* Nb6C5N [No. 162]: PET-OMAD-S (machine-learned potential) wavenumber of the lowest-lying optical phonon at the Brillouin zone centre (negative if imaginary) 167.7 1/cm
* C10H10Cl6IN2P [No. 12]: r²SCAN+D4 atomic volume 14.8 A^3/atom
* α-oxygen (O), under uniaxial strain of +2% in the [010] direction, other dimensions fixed: HSE06+D3 (remark: doubtful: a control may not isolate what it is meant to, or may not be quite as described) elastic strain energy 1.685 meV per atom, σ (uniaxial, tension positive) -0.006 GPa
* SnW2S8 [No. 164]: rev-vdW-DF2 electronic density of states near the Fermi level (within about 0.4 eV) 0.562 states/eV per atom
* NiPS3 [No. 12], uniaxial strain ∥ [100]: +1%: r²SCAN+rVV10 a-axis length 5.857 angstrom, unit-cell edge length b 10.02 angstrom, c 6.624 angstrom, mass density 3.325 g/cm³, average nearest-neighbor distance ⟨d_NN⟩ 2.114 angstrom, shortest center-to-vertex distance in the Ni coordination polyhedron 2.442 angstrom; vs measured: NiPS3 (C2/m): a = 5.812 Å (on the paper's own axes)
* CdHgGe2P3As [P1]: PET-OMat-S (machine-learned potential) incompressibility 60 GPa
* CaPdS2O [Cmcm]: r²SCAN+D3(BJ)-ATM formation energy from the elements -1.11 eV atom⁻¹
* Ni8In2Sb [C2/m]: DFT-PBEsol Ni-site bond distance averaged over the first neighbor shell 2.544 angstrom